DFT results

- NaMn2FeO6 (space group Pnma, No. 62): a learned potential, on slabs that it relaxed and DFT didn't area-weighted surface energy of the Wulff shape (MLIP-relaxed slabs, no DFT relaxation) 1.24 J/m^2, fractional contribution of the dominant facet family to the Wulff surface area, using MLFF-relaxed rather than DFT-relaxed slabs 21 %, flatness of the equilibrium crystal shape from slabs relaxed with a machine-learning potential rather than DFT 1.1, Wulff shape elongation (MLIP-relaxed slabs, no DFT relaxation) 1.38, sphericity of the equilibrium crystal shape from slabs relaxed with a machine-learning potential rather than DFT 0.93
- Ag3AsS3 (space group P2_13, No. 198): r²SCAN volume per atom 24 A^3/atom; vs experiment: Ag3AsS3 (R3c): volume 20.98 Å³/atom (diffraction)
- Ir3Be2Si (space group P-3m1, No. 164): r²SCAN calculated density 15.01 g/cm³, decomposition energy ΔEd (compound minus competing phases) -26 meV atom⁻¹, cohesive energy per atom 6.36 eV/atom, density of states at the Fermi level 0.14 per eV per atom
- Rb2Sr3Cl8 (space group C2/m, No. 12): an estimate of Ce³⁺'s light (PBEsol ΔSCF and a learned potential's force constants) predicted Stokes shift ΔS of the Ce³⁺ activator 0.19 eV, estimated FWHM of each of the two Ce³⁺ emission bands at 300 K 170 meV
- Mg3CdV4F16 (space group Cmmm, No. 65): r2SCAN+U calculated density 3.93 g/cm³, decomposition energy ΔEd (compound minus competing phases) 16 meV atom⁻¹
- Hg8Cd7PdO16 (space group P2_1/c, No. 14), spin-unpolarized: HSE06 calculated band gap Eg 1.6 eV
- Fe5SiSb2 (space group I4/mcm, No. 140): r²SCAN (remark: the magnetic order is undecided) site magnetic moment (max.) 2.42 μB, saturation magnetisation μ_0M_s 0.00 T, spin polarization ratio at the Fermi energy (absolute value) 0.00 %, FM stabilisation energy against the most favourable competing order -2 meV per magnetic atom
- Hf2TeS3 (space group R-3m, No. 166): r2SCAN+rVV10 net magnetization 0.0 Bohr magnetons per atom
- NiCoCrNbO6 (space group R-3, No. 148): r2SCAN+rVV10 shear modulus of elasticity 74 GPa, Young's modulus (Y) 198 GPa
- Ca2MgSn3Te6 (space group P-3m1), (01-14) surface: r2SCAN+rVV10 IP 4.2 eV
- Sc3Ru4Bi (space group Im-3m, No. 229): r2SCAN+rVV10 net magnetization 0.0 Bohr magnetons per atom
- Sc6B8NF (space group P3m1): PBEsol net magnetization 0.0 Bohr magnetons per atom
- La3GaC (space group Pnma), (100) surface: PBEsol vacuum work function 2.2 eV
- Na6WO4(O2)2 (space group P2_1/m, No. 11): r²SCAN formation energy from the elements -1.7 eV/atom
- RhTc2O6 (space group P4_2/mnm, No. 136), spin-unpolarized: r²SCAN calculated density 6.92 g/cm³, cohesive energy per atom 5.28 eV/atom, density of states at the Fermi level 0.546 per eV per atom
- LiMg16Zn15Te31F (space group Cm, No. 8): HSEsol formation energy from the elements -0.8 eV/atom
- Cd2SiO4 (space group R-3, No. 148), (11-20)-oriented surface: r2SCAN+rVV10 surface energy σ 0.9 J/m^2
- Sr3Zn2As2S2 (space group R-3m, No. 166): G0W0 from r2SCAN (with r2SCAN's spin-orbit coupling added) calculated direct QP gap (G₀W₀+SOC) 1.57 eV, lowest direct bandgap relative to the fundamental bandgap (one-shot GW with spin-orbit interaction) 0.03 eV
- Hf3N (space group P6322): r²SCAN net magnetization 0.0 Bohr magnetons per atom
- IrB (space group Cmcm, No. 63): PBEsol calculated density 15.15 g/cm³, decomposition energy ΔEd (compound minus competing phases) 22 meV atom⁻¹, density of states at the Fermi level 0.11 per eV per atom
- Pt6Cu2Be (space group P-31m, No. 162), (0001)-oriented surface: r²SCAN surface energy σ 1.0 J/m^2
- Pb4Ho3ScO14 (space group R-3m, No. 166): r²SCAN volume per atom 13 A^3/atom
- Rb3Mg4Au3Sb2O12 (space group C2/m): r²SCAN bulk modulus B0 108 GPa
- Tl3VO4 (space group P6_3, No. 173): r²SCAN volume per atom 22 A^3/atom
- IrSbTe (space group P2_13, No. 198): HSE06 calculated Eg (direct) 1.61 eV, calculated energy gap including spin-orbit interaction 1.19 eV
- Cu3Sn (space group P6_3/mmc, No. 194): r2SCAN+rVV10 net magnetization 0.0 Bohr magnetons per atom
- V3Ni13Cu2 (space group Cmmm, No. 65): r²SCAN volume per atom 11 A^3/atom
- Sc2PS (space group R-3m), (10-14) surface, slab: large: BEEF-vdW, on RPBE's structures ΔE_ads of H* (DFT, BEEF-vdW) 0.42 eV, BEEF-vdW adsorption energy of CO -0.59 eV, hydrogen adsorption energy minus CO adsorption energy calculated with the BEEF-vdW functional 1.01 eV
- BeP2 (space group C2/c, No. 15): r²SCAN calculated band gap Eg 1.1 eV
- Na12Nb4O15(O2) (space group Cm, No. 8): HSE06 calculated band gap Eg 4.7 eV
- NiGaSn (space group F-43m, No. 216), (100)-oriented surface, spin-unpolarized: r²SCAN vacuum work function 4.3 eV
- Cu3SbTe4 (space group P-43m), (111) surface, slab: large: the study of adsorption in BEEF-vdW (on RPBE's structures) BEEF-vdW ensemble uncertainty in the H adsorption energy 0.08 eV, BEEF-vdW ensemble spread in ΔE_ads(CO) 0.12 eV, standard deviation of E_ads(H) − E_ads(CO) over the BEEF-vdW ensemble 0.13 eV